trigonal CdZnTe2 (space group P3m1) (-0.75% biaxial strain in the (0001) plane) was studied in PBE+D3(BJ), where its atomic volume equals 30.8 Å^3/atom.
trigonal InGaSb2 (space group P3m1) was studied in vdW-DF-cx, where its atomic volume equals 32.6 Å^3/atom.
rhombohedral CuAsTe2 (space group R-3m) was studied in SevenNet-0 (machine-learned potential), where its atomic volume equals 23.4 Å^3/atom.
Mg5Hg3S4Se4 (space group R3m) (+1.5% biaxial strain in the (0001) plane) was studied in PBE, where its atomic volume equals 26.8 Å^3/atom.
Within LDA, In5BN6 (space group P31m) is found to have an atomic volume of 12.9 Å^3/atom.
tetragonal B2Te5 (space group I4/m) was studied in PBEsol, where its atomic volume equals 25.4 Å^3/atom.
Within PBE, orthorhombic TiGe3O8 (space group Immm) is found to have an atomic volume of 10.0 Å^3/atom.
Within PET-OMat-S+D3(BJ) (machine-learned potential), hexagonal WMoSe4 (space group P-6m2) is found to have an atomic volume of 19.9 Å^3/atom.
YScTa2O8 (space group P2) (-1.6% uniaxial strain along [010]) was studied in PBEsol, where its atomic volume equals 12.0 Å^3/atom.
tetragonal Fe2Pt3Ni3 (space group P4mm) (-1% uniaxial strain along [001]) was studied in EAM (force field), where its atomic volume equals 12.2 Å^3/atom.
Within PET-MAD-S 1.6 (machine-learned potential), ferroelectric LiNbO3 (space group R3c) is found to have an atomic volume of 10.5 Å^3/atom. When LiNbO3 (R3c) is measured, the volume is 10.62 Å³/atom (300 K, diffraction).
Within LDA, orthorhombic LaCo5 (space group Cccm) (-1.2% uniaxial strain along [010]) is found to have an atomic volume of 13.1 Å^3/atom. In experiments on unstrained LaCo5 (P6/mmm), the volume is 14.96 Å³/atom (diffraction).
cubic Rb (space group Im-3m) was studied in rev-vdW-DF2, where its atomic volume equals 87.0 Å^3/atom. Experimentally, Rb (Im-3m) has a volume of 88.37 Å³/atom (77 K, diffraction).
Within MACE-MPA-0 (machine-learned potential), hexagonal V3AlC2 (space group P63/mmc) is found to have an atomic volume of 10.9 Å^3/atom.
hexagonal Tl3ClBr2 (space group P-6m2) was studied in LDA, where its atomic volume equals 32.4 Å^3/atom.
hexagonal ZrMoTe4 (space group P-6m2) (+3% biaxial strain in the (0001) plane) was studied in rev-vdW-DF2, where its atomic volume equals 29.0 Å^3/atom.
trigonal GaAlSb2 (space group P3m1) was studied in PET-MAD-S 1.6 (machine-learned potential), where its atomic volume equals 29.2 Å^3/atom.
monoclinic NaLi3C2O6 (space group C2/m) (at 12 GPa) was studied in PBE, where its atomic volume equals 8.5 Å^3/atom.
Within MACE-MPA-0 (machine-learned potential), SnGeS2 (space group Cm) is found to have an atomic volume of 23.2 Å^3/atom.
rhombohedral GaAlNSb (space group R3m) was studied in LDA, where its atomic volume equals 17.8 Å^3/atom.
ZrCoP (space group F-43m) was studied in PBE, where its atomic volume equals 15.4 Å^3/atom.
Co3Fe (space group C2/m) was studied in PBEsol, where its atomic volume equals 10.6 Å^3/atom.
rhombohedral Sc4In2AlN7 (space group R3m) (-0.75% uniaxial strain along [0001]) was studied in PET-OMat-S (machine-learned potential), where its atomic volume equals 11.5 Å^3/atom.
Within PBEsol, tetragonal PbTiO3 (space group P4mm) is found to have an atomic volume of 12.6 Å^3/atom. Experimentally, it has a volume of 12.67 Å³/atom (158 K, diffraction).
Within r²SCAN, orthorhombic In2PAs (space group Pmn21) is found to have an atomic volume of 27.1 Å^3/atom.
hexagonal Ru6Ge2Si (space group P-6) (-0.5% biaxial strain in the (0001) plane) was studied in PBEsol, where its atomic volume equals 13.8 Å^3/atom.
B2 TiRu (at 2 GPa) was studied in SevenNet-l3i5 (machine-learned potential), where its atomic volume equals 14.5 Å^3/atom. In experiments on TiRu (Pm-3m) at ambient pressure, the volume is 14.42 Å³/atom (diffraction).
trigonal MgHg5Se3Te3 (space group P3m1) was studied in PBE+D3(BJ), where its atomic volume equals 32.2 Å^3/atom.
trigonal Ga5AlN6 (space group P3m1) was studied in GFN1-xTB (tight binding), where its atomic volume equals 12.9 Å^3/atom.
Within SevenNet-l3i5 (machine-learned potential), TiMoN2 (space group R-3m) is found to have an atomic volume of 10.0 Å^3/atom.
monoclinic HfZrS4 (space group C2/m) (C2/m order with 67% unlike pairs) was studied in r2SCAN+D3(BJ), where its atomic volume equals 22.4 Å^3/atom.
cubic CsTiF3 (space group Pm-3m) was studied in LDA, where its atomic volume equals 14.7 Å^3/atom.